HISS predicts that Rb₂Ge₃Te₅ in C2/m has a cell volume per atom of 36 Å3/atom. r2SCAN predicts that CoYKCl₆ in P312 has a maximum atom-resolved spin moment of 2.616 μ_B. PET-OMat-S (machine-learned potential) gives RhBaSO₆ in P312 ([0001], [112̄0] shear strain component = +0.75%) a ΔE vs. the undeformed cell of 0.051 meV per atom and a shearing stress of 0.204 GPa. WC predicts that Ir₃Ti₅ in Im3̄m has a ΔEf of -0.7 eV atom⁻¹. HSE06 gives BiCdCsBr₆ in P312 a calculated bandgap of 4.4 eV. HSEsol gives GaAl₃Au₂Rh₄Mn₂Ti₄ in Fmm2 (under uniaxial strain of -1.5% in the [010] direction) a density of states N(E) averaged over approximately EF ± 0.4 eV of 0.267 states/eV per atom. r2SCAN predicts that Ga₂Au₂TiMg₂ in R3̄m has a cell volume per atom of 18 Å3/atom. LDA predicts that Nb3CrN4 in R-3m (on the lattice of Hf3CrN4) (remark: doubtful) has a density of states N(E) averaged over approximately EF ± 0.2 eV of 0.551 states/eV per atom and a maximum atom-resolved spin moment of 1.964 μ_B. PET-OMAD-S (machine-learned potential) predicts that V₂NbC₂ in R3̄m has a cell volume per atom of 11 Å3/atom. PBEsol+D3(BJ) gives GaAgCl₃Br in P1 a calculated bandgap of 3.0 eV. r2SCAN predicts that MoPO₅ in C2/c (under 4 GPa) (remark: doubtful: two programs disagree under PBEsol) has a maximum atom-resolved spin moment of 0.946 μ_B. HSE12+SOC gives Ga₂ZnCu in Cmcm (-3% biaxial strain parallel to (010), zero out-of-plane strain) a calculated bandgap of 0.0 eV. PET-OMAD-S (machine-learned potential) predicts that In4AlPSb4 in R3m has a ΔEf of -0.1 eV atom⁻¹. PET-OMat-S (machine-learned potential) predicts that WCu5 in Amm2 has a ΔEf of 0.2 eV atom⁻¹. HISS gives C40 TiSi₂ in P6₂22 (biaxially strained by -1% in the (101̄0) plane) a density of states N(E) averaged over approximately EF ± 0.2 eV of 0.282 states/eV per atom, a ΔE vs. the undeformed cell of 3.905 meV per atom and an avg. in-plane stress (+ = tension) of -4.750 GPa. r2SCAN gives PtCuAl6 in P4/mmm (at 6 GPa) a ΔV/V of -4.524 %. PBEsol gives VTiO₄ in I4₁md (under uniaxial strain of -1% in the [100] direction) a cell volume per atom of 10 Å3/atom. PBEsol predicts that Ba3V2O8 in C2/m (remark: doubtful: it relaxed to a cell whose proportions differ from the given one's by over 8%) has a cell volume per atom of 15 Å3/atom. In the lab, Ba3V2O8 (R-3m) shows a volume of 15.70 Å³/atom (diffraction). PBEsol predicts that W₂Nb₃ in I4/mmm (remark: without LO-TO splitting) has a top zone-centre optical mode of 249 cm-1. MACE-MPA-0 (machine-learned potential) gives PbGe8Si3 in P3m1 (remark: without LO-TO splitting) a top zone-centre optical mode of 349 cm-1. rev-vdW-DF2 predicts that Fe2AsI in R3m (at 6 GPa) has a ΔV/V of -13.47 %. PBEsol+SOC gives VKCs₂Br₆ in Fm3̄m (magnetic moments reversed on every other (001) plane) (remark: doubtful: it includes the strain energy of another functional's geometry) an energy relative to the ferromagnetically initialized configuration of 17.90 meV per V atom. PBEsol gives GaAl₃Hg₄Co₄Rh₄ in P4̄3m (under 1.5 GPa) a calculated bandgap of 0.0 eV. r²SCAN+rVV10 gives PdZn₂PtLa₄ in Pmm2 a cell volume per atom of 26 Å3/atom. HSE06 gives AlCuSTe in Ama2 an energy relative to the ordered I212121 structure of 46.32 meV per atom. HSE06+D3(BJ) predicts that C₂₀H₁₂N₄NiS₈ in P1̄ (under 4 GPa) (remark: doubtful: the run may have ended in a false, metastable or unconverged electronic or spin state) has a net spin moment of 0.0 μB/atom. PET-MAD-S 1.6 (machine-learned potential) predicts that CdSnMg₂Te₄ in C2/m has a ΔEf of -0.7 eV atom⁻¹. HSE06 gives PbSc₂Sb in Cmcm a density of states N(E) averaged over approximately EF ± 0.2 eV of 0.293 states/eV per atom, a GH of 33.15 GPa, a Hill Young's modulus EH of 85.77 GPa, a Poisson's ratio (Hill) of 0.293, a longitudinal wave velocity of the polycrystalline aggregate of 4.054 km/s and a transverse acoustic velocity vT in polycrystalline form of 2.192 km/s. EV93 predicts that C4O2Se4 in P21/c has a direction-averaged hole mass mh (harmonic mean) of 4.218 mₑ. r2SCAN predicts that PuTl₂Cl₆ in P3̄m1 has a net spin moment of 0.4 μB/atom. PET-OMAD-S (machine-learned potential) predicts that RuMo₂Nb₃ in Cmmm (biaxially strained by +0.75% in the (001) plane) has a ΔE vs. the undeformed cell of 2.289 meV per atom and an avg. in-plane stress (+ = tension) of 3.028 GPa. PBEsol gives MgCuRbS₂ in Cmme a ΘD (elastic) of 200.1 K.